First-principles data

We ran LDA+U on TbNiBi (F-43m) and found that its volume is 21.3 Å³ per atom.

We ran OFR2 on In2Ga2PSb3 (No. 156) (at 4 GPa) and found that its volume is 27.3 Å³ per atom.

When Li8Ge (No. 139) is calculated with mBEEF, the volume is 16.9 Å³ per atom.

We ran PBEsol on Ti2Co8NiGa (P3m1) and found that its volume is 11.5 Å³ per atom.

We ran r2SCAN on Sc2TaCo (No. 44) and found that its volume is 18.2 Å³ per atom.

We ran HSE06 on CdBH5 (No. 15) (-1.5% biaxial strain in the (001) plane) and found that its volume is 10.2 Å³ per atom.

We ran r2SCAN on SnCd2S2Se (No. 107) (+1.5% biaxial strain in the (110) plane) and found that its volume is 23.1 Å³ per atom.

We ran MACE-MPA-0 (machine-learned potential) on Mg7Tl (No. 187) and found that its volume is 23.1 Å³ per atom.

When WAlO4 (C2/m) (+3% biaxial strain in the (100) plane) is calculated with PET-MAD-S 1.6+D3(BJ) (machine-learned potential), the volume is 10.1 Å³ per atom. As measured, unstrained WAlO4 (C2/m) has a volume of 9.78 Å³/atom (diffraction).

When In3Al2N2As3 (No. 160) (-1.2% biaxial strain in the (0001) plane) is calculated with r2SCAN, the volume is 20.3 Å³ per atom.

We ran r2SCAN on BiFeO3 (No. 160) and found that its volume is 13.2 Å³ per atom. In the lab, BiFeO3 (R3c) shows a volume of 12.46 Å³/atom (298 K, diffraction).

When Ni2Au3CuSn6 (P-31m) (+0.5% biaxial strain in the (0001) plane) is calculated with PBEsol, the volume is 19.6 Å³ per atom.

When Ru2RhNi2Co5 (R-3m) is calculated with r2SCAN, the volume is 12.2 Å³ per atom.

We ran HSE06 on BaScLiTe3 (No. 11) and found that its volume is 31.5 Å³ per atom.

We ran MACE-MPA-0 (machine-learned potential) on Cd4HgS3Te2 (No. 8) and found that its volume is 30.1 Å³ per atom.

We ran r2SCAN+rVV10 on IrTe6Br3 (No. 167) and found that its volume is 31.1 Å³ per atom.

When CaSnCl4 (No. 12) is calculated with r2SCAN+rVV10, the volume is 28.5 Å³ per atom.

We ran SG4 on Ca3Au2AgIn3 (No. 189) and found that its volume is 23.1 Å³ per atom.

When SnPbSi4CGe5 (No. 146) (+2.4% biaxial strain in the (0001) plane) is calculated with PBEsol, the volume is 22.0 Å³ per atom.

When CaLa3Pt2Si2 (No. 8) is calculated with r2SCAN, the volume is 25.5 Å³ per atom.

We ran HSE06 on MgZn3SeTe3 (P3m1) and found that its volume is 28.6 Å³ per atom.

When AgCuIn (No. 187) (at 6 GPa) is calculated with PET-MAD-S 1.6 (machine-learned potential), the volume is 16.1 Å³ per atom.

We ran PBEsol+D3(BJ) on CO2 (No. 62) and found that its volume is 14.2 Å³ per atom. In the lab, CO2 (Pa-3) shows a volume of 14.82 Å³/atom (150 K, diffraction).

When Zr4Pt2NiPd (No. 1) (P1 order with 56% unlike pairs) is calculated with PBEsol, the volume is 18.0 Å³ per atom.

We ran PBEsol on ScTa5 (No. 65) (at 1 GPa) and found that its volume is 18.1 Å³ per atom.

When Hf2NiCu3AlGa (No. 156) is calculated with PBEsol, the volume is 14.6 Å³ per atom.

When ZrPtS4 (No. 10) (+0.5% uniaxial strain along [001]) is calculated with r2SCAN+D3(BJ), the volume is 20.7 Å³ per atom.

We ran LDA on NiCo6Ge (No. 187) and found that its volume is 10.3 Å³ per atom.

We ran PET-OMat-S (machine-learned potential) on FeCoNi2B4 (No. 6) and found that its volume is 7.9 Å³ per atom.

When TaTi3C2Ge2 (Pmm2) is calculated with PET-OMAD-S (machine-learned potential), the volume is 13.9 Å³ per atom.

We ran PET-OMat-S (machine-learned potential) on ordered Hf0.2Zr0.8Zn (No. 123) (+1.6% uniaxial strain along [100]) and found that its volume is 18.5 Å³ per atom.

We ran rev-vdW-DF2 on As2S3 (Pnma) and found that its volume is 21.4 Å³ per atom. In the lab, As2S3 (P21/c) shows a volume of 23.14 Å³/atom (diffraction).